Calculations on WMo2 [P-1] with DFT-r2SCAN yield a d_max from Mo to its first coordination shell of 2.740 angstrom.
With DFT-PBEsol, we obtain for In3Ga2Al2As7 [R3m] a formation energy of -0.27 eV atom⁻¹.
Calculations on HfIn [P2₁/m] (in the NbIn lattice) with DFT (LDA) yield a calculated Eg of 0.00 eV.
With DFT (LDA), we obtain for ReB2 [R-3m] (+1.6% biaxial strain in the (10-10) plane, other dimensions held) a DOS within ~0.2 eV of EF of 0.300 states/eV per atom.
With DFT-PBEsol, we obtain for MgPt₂Zn [P4/mmm] a DOS within ~0.2 eV of EF of 0.241 states/eV per atom, a Hill-averaged shear modulus GH of 71.29 GPa, an aggregate Young's modulus Y (VRH) of 187.4 GPa, a C11 of 247.8 GPa, a C12 of 132.5 GPa and a C13 of 139.2 GPa.
With SG4, we obtain for Cu₂InBSe₄ [I-4] a calculated direct band gap of 0.606 eV.
With DFT-r2SCAN, we obtain for Hf₃SiO₈ [I-42m] (remark: without LO-TO splitting) a highest phonon wavenumber at q = 0 (without LO–TO splitting) of 857 cm-1.
Calculations on Ta₄CuGa [I422] with DFT-PBEsol yield a ρ0λ within the basal plane of 21.33 10⁻¹⁶ Ω m², a ρλ figure of merit for c-axis transport of 11.79 10⁻¹⁶ Ω m², a VRH Poisson's ratio of 0.276, a polycrystalline longitudinal sound velocity of 4.932 km/s, a transverse wave speed cT in a polycrystalline solid of 2.744 km/s and a Debye characteristic temperature from elastic data of 360.4 K.
With r2SCAN+D3(BJ)-ATM, we obtain for YZrCu₂ [Fm-3m] a calculated Eg of 0.00 eV.
Calculations on Pb₂CdS₂Se [P3m1] with PET-MAD-S 1.6 (machine-learned potential) yield a softest optical mode frequency at q = 0 (negative if unstable) of 43.21 cm-1.
As measured, Fe3Sn (P63/mmc) has a net moment of 1.7 μB/atom (at 2 K, by SQUID magnetometry, on a single crystal). Calculations on D019 Fe₃Sn [P6₃/mmc] (+1% uniaxial strain parallel to [1-100]) with HSE12 yield a net spin moment of 2.24 μB/atom.
With DFT-PBEsol, we obtain for Y2Ga [I4/mcm] (remark: without LO-TO splitting) a highest phonon wavenumber at q = 0 (without LO–TO splitting) of 166 cm-1.
Calculations on Cd₂Zr₃O₈ [C2/m] with DFT-PBEsol yield a formation energy of -2.66 eV atom⁻¹.
With DFT-PBEsol, we obtain for Y₂Si₃Al₃ [Pmmm] a softest optical mode frequency at q = 0 (negative if unstable) of -52.57 cm-1.
Calculations on MgScAu₂ [Fm-3m] with DFT-PBEsol yield a volume per atom of 18.0 A^3/atom.
Calculations on ZrMo₂C₂ [Immm] with DFT-r2SCAN yield a DOS within ~0.2 eV of EF of 0.553 states/eV per atom, a direction-averaged Drude plasma frequency of 4.889 eV and a mean ρ0 × λ over crystal directions of 10.54 10⁻¹⁶ Ω m².
With PBEsol+D3(BJ)-ATM, we obtain for tetragonal VIr (remark: without LO-TO splitting) a highest phonon wavenumber at q = 0 (without LO–TO splitting) of 260 cm-1.
With optB86b-vdW, we obtain for Cl [Cmce] (at p = 2 GPa) a softest optical mode frequency at q = 0 (negative if unstable) of 57.55 cm-1.
With PET-OMAD-S (machine-learned potential), we obtain for Cr₄Ru [I4/m] (under biaxial strain of -2% in the (001) plane) a volume per atom of 11.4 A^3/atom.
Calculations on Ti2YS [R3m] (on the lattice of Ti2InS) with DFT-HSE06 yield a calculated Eg of 0.00 eV.
With PBE0, we obtain for Mg2AuGaS4 [I-42m] a volume per atom of 21.9 A^3/atom.
Calculations on TiNbGaC [P6₃mc] with r2SCAN+SOC yield a formation energy of -0.79 eV atom⁻¹.
Calculations on Hg5S2Se3 [I-4m2] with PET-OMat-S (machine-learned potential) yield a volume per atom of 29.3 A^3/atom.
With optPBE-vdW, we obtain for CoNiCu₄ [P4/mmm] a volume per atom of 11.7 A^3/atom.
With DFT-r2SCAN, we obtain for Ti₂Zr₄N₃ [Cm] a DOS within ~0.2 eV of EF of 0.531 states/eV per atom.
Calculations on Ba₂SSe [R-3m] with TASK yield a calculated direct band gap of 3.683 eV.
With DFT-r2SCAN, we obtain for CaNbVO₆ [Cm] a calculated Eg of 2.86 eV.
With optB88-vdW, we obtain for TiSnS₂Se₂ [Pm] (remark: doubtful: it includes the strain energy of another functional's geometry) a formation energy of -0.82 eV atom⁻¹.
With PET-OMat-S (machine-learned potential), we obtain for TaCdAg [P4/nmm] a softest optical mode frequency at q = 0 (negative if unstable) of 22.37 cm-1.
Calculations on NbTi₂Mo [Fm-3m] with PET-MAD-S 1.6 (machine-learned potential) yield a softest optical mode frequency at q = 0 (negative if unstable) of 126.7 cm-1.
With optB88-vdW, we obtain for rhombohedral graphite (C) [R-3m] (at p = 4.5 GPa) a softest optical mode frequency at q = 0 (negative if unstable) of 849.7 cm-1.
With r2SCAN+rVV10, we obtain for CaF2-type NiSi₂ (uniaxial ε_[110] = +3%, ε⊥ = 0) a calculated Eg of 0.00 eV.